Calculated properties

| Formula | Space group | Case | Functional | Result | experiment |
|---|---|---|---|---|---|
| ScHfTcPt | F-43m | - | r2SCAN | magnetic moment 0.00 Bohr magnetons per atom | - |
| ordered K1.5Na0.5WO4 | P-3m1, #164 | - | r2SCAN | density 4.42 g/cm³; E_compound − E_competing phases 9 meV per atom; E_coh 5.36 eV atom⁻¹ | - |
| Sn3IrPO4 | R3, #146 | - | HSE06 | calculated minimum direct energy gap 2.00 eV | - |
| Sc2Ti2ON3 | R-3m, #166 | - | r2SCAN | magnetic moment 0.00 Bohr magnetons per atom | - |
| cesium rubidium lutetium fluoride (Cs2RbLuF6) | Fm-3m, #225 | - | HSE06, on the structure from r2SCAN, of the electrons alone, at long wavelengths | n (HSE06) 1.444; HSE06-calculated refractive-index anisotropy Δn 0.000 | - |
| strontium nickel silicide (SrNiSi) | P4/nmm, #129 | - | r2SCAN | r2SCAN electron-phonon resistivity at room temperature in the lowest-resistivity direction 22.23 micro-ohm cm; resistivity anisotropy ρ_max/ρ_min (r2SCAN) 1.49; phonon contribution to the resistivity at 77 K (Ziman formula, r2SCAN meta-GGA) 4.42 micro-ohm cm; r2SCAN relative temperature coefficient of the electron-phonon resistivity, d(ln ρ)/dT, at room temperature 0.36 % per K; Drude momentum relaxation time at room temperature calculated with r²SCAN 11.5 fs; r2SCAN plasma frequency 4.13 eV | - |
| pyrite-type cadmium peroxide | - | carriers: electrons | PBEsol, with HSE06's band energies | mobility of electrons along the most favourable axis, calculated with full matrix elements 3 cm2/V·s; electron mobility weighted by the density-of-states effective mass to the power 3/2 85 cm2/V·s; electron momentum relaxation time 4 fs; percentage of n-type resistivity due to acoustic-phonon scattering, rounded to the nearest 5% 0.0 %; conduction-band density-of-states mass from the HSE06 band structure 9.49 m_0 | - |
| NbBS | P-3m1 | - | PBEsol with the coupling to phonons | Sommerfeld coefficient 2.55 mJ/(mol K²) | - |
| CuHS | P2/c, #13 | - | HSE06 | calculated bandgap energy 2.70 eV | - |
| TeO3 | Pnma | - | r2SCAN | volume per atom 11.8 Å³ per atom | TeO3 (R-3c): volume = 11.27 Å³/atom (diffraction) |
| scandium titanium arsenide (ScTi3As2) | I4mm, #107 | - | r2SCAN | average interband ε2 from 800 to 2500 nm 28.9; average C_abs/V of a small sphere in water (λ = 700–1350 nm) 5.4 μm² per μm³; average C_abs/V of a small sphere in water (λ = 400–700 nm) 17.2 μm² per μm³ | - |
| cesium lead antimonide (CsPbSb) | Imm2, #44 | - | r2SCAN | density 5.91 g/cm³; E_compound − E_competing phases 19 meV per atom; E_coh 2.47 eV atom⁻¹ | - |